DFT results

[PBE] RuMo (Cmmm) (remark: doubtful: it relaxed to a cell whose proportions differ from the given one's by over 8%): electronic density of states near the Fermi level (within about 0.2 eV) = 1.052 states/eV per atom
[r2SCAN] ZrNbO₄ (P2₁2₁2), on the lattice of ZrTiO4: mean nearest-neighbour distance = 1.968 Å, mean distance between the niobium site and the 6 closest atoms = 2.024 Å
[PBE] ordered Cs₀.₅Rb₀.₅I₄ (Pc), +2% biaxial strain in the (001) plane: maximum first-shell I–neighbour separation r_max = 3.275 Å, strain component in the direction normal to (001) = -1.145 %
[HSE06@PBE] BiInO₃ (R3̄): calculated minimum vertical band gap = 2.747 eV
[MACE-MPA-0 (machine-learned potential)] ordered CrZr₀.₅Ti₀.₅N₂ (Pmm2): lowest optical phonon frequency at Γ (imaginary shown as negative) = 71.97 1/cm
[B3PW91] 2H-WSe₂ (P6₃/mmc): calculated minimum vertical band gap = 2.597 eV; vs experimental value: smallest direct gap 1.69 eV (as the energy of the A exciton, extrapolated to 0 K, by reflectance contrast spectroscopy, on a flake 20 nm thick)
[SevenNet-0 (machine-learned potential)] Pb₆SnTe₇ (R3̄): K_0 = 38 GPa
[HSE06+D3(BJ)] ordered Ge₀.₇₅Si₀.₂₅O₂ (Pmm2) (remark: doubtful: it includes the strain energy of another functional's geometry): ΔE vs. Immm order = 4.190 meV/atom
[rev-vdW-DF2] TiTaWN3 (Pm): cell volume per atom = 10.1 Å^3/atom
[PBEsol] B-type Y₂O₃: calculated minimum vertical band gap = 4.193 eV; vs experimental value: Y2O3 (bixbyite, Ia-3): band gap 5.5 eV
[PBE] TaSbS8 (P422): calculated density = 4.186 g/cm3, mean nearest-neighbour distance = 2.245 Å, cell parameter a = 5.609 Å, unit-cell edge length c = 7.052 Å, mean distance between the antimony site and the 8 closest atoms = 2.857 Å
[PBE0@PBE] wurtzite LiF (P6₃mc), +2% biaxial strain in the (0001) plane, other dimensions held: calculated electronic band gap = 10.39 eV; vs experimental value: unstrained LiF (Fm-3m): band gap 13.6 eV (direct)
[MACE-MPA-0+D3(BJ) (machine-learned potential)] ordered ZrGe₀.₅Si₀.₅O₄ (I4̄): cell volume per atom = 10.4 Å^3/atom
[PBEsol] Hf₂WTiO₈ (Cmm2), -3.6% uniaxial strain along [001], other dimensions held: net magnetic moment μ = 0.14 μ_B/atom
[PBE] GeTaCSn (P3m1) (remark: doubtful: it includes the strain energy of another functional's geometry): enthalpy of formation = 0.36 eV atom⁻¹
[rev-vdW-DF2] AlTiGeN (P6̄m2), at 3 GPa: cell volume per atom = 15.5 Å^3/atom
[PBE] ordered Ta₀.₂₅Nb₀.₇₅As₀.₅P₀.₅ (Cm), +0.8% uniaxial strain along [100]: cell volume per atom = 16.9 Å^3/atom
[revPBE+D3(BJ)] AuBr (P42/ncm): orientationally averaged effective hole mass (harmonic average) = 0.747 mₑ
[MEAM (force field)] L12-ordered CoNi₃: polycrystalline longitudinal sound velocity = 6.027 km/s, polycrystalline shear wave velocity = 3.268 km/s, Debye temperature from elastic constants = 488.4 K
[PW91] LiLaBi₂ (P4/nmm), +0.75% uniaxial strain along [110] (remark: doubtful): electronic density of states near the Fermi level (within about 0.2 eV) = 0.286 states/eV per atom
[PBEsol] BAl2N3 (P3m1): cell volume per atom = 9.0 Å^3/atom
[optB88-vdW] ordered W₀.₅Mo₀.₅SeTe (P3m1), -1% biaxial strain in the (0001) plane (remark: doubtful: the k-points may have missed a band edge, or a crossing of bands): electron effective mass = 0.58 mₑ
[PBEsol] Hf₃Si₃N₈ (R3): electron effective mass = 0.99 mₑ
[GFN1-xTB (tight binding)] ordered Si₀.₅Ge₀.₅ (Pmma): cell volume per atom = 23.0 Å^3/atom